Computed values

zinc-blende GaSb in F-43m by vdW-DF-cx (remark: without LO-TO splitting) => highest zone-center phonon 224 cm-1 [observed: highest zone-centre phonon = 225.6 cm⁻¹ (zinc blende, Raman scattering)]